According to HSE06 with spin-orbit coupling, 2H-tungsten ditelluride has a ΔEg (smallest vertical gap minus band gap, HSE06 with SOC) of 0.04 eV and a decrease in the HSE06 bandgap on including SOC of 0.27 eV.

In experiments on WO3 (P21/c), the band gap is 2.6 eV (bulk). At the DD-r2SCANH with spin-orbit coupling level, tungsten trioxide [#19] shows a computed energy band gap of 3.45 eV.

According to r2SCAN meta-GGA, CuAsTeSe [P21/m] has a K0 of 28 GPa.

According to HSE06 with spin-orbit coupling, Pb2Tl2Te3 [#166] has a HSE06+SOC band gap of 0.14 eV, a signed inversion gap at the HSE06 level (positive if normal, negative if inverted) of 0.14 eV and a HSE06 topological band gap of 0.00 eV.

According to r2SCAN with the gap of G₀W₀@r2SCAN, with independent particles, NaGeB6 [#64] (gap: G0W0) has a largest principal static electronic refractive index n(0) of 2.71 and an effective single-oscillator energy of 6.9 eV.

According to r2SCAN+rVV10, Ag2Rb [#191] has a density of 5.34 g/cc, an E_compound − E_competing phases of 190 meV atom⁻¹, an energy of cohesion of 2.20 eV atom⁻¹ and a density of states at the Fermi level of 0.25 per eV per atom.

When AuI (P42/ncm) is measured, the bulk modulus is 18.1 GPa (295 K, synchrotron powder XRD in a diamond-anvil cell to 3.3 GPa). At the r2SCAN meta-GGA level, gold(I) iodide [#138] shows a K0 of 9 GPa.

As measured, ZrB2 (P6/mmm) has a shear modulus of 231.7 GPa (single crystal, 300 K, rectangular parallelepiped resonance) and a Young's modulus of 503 GPa (297 K). At the r2SCAN meta-GGA level, AlB2-type zirconium diboride [#191] shows a G of 238 GPa and an E of 538 GPa.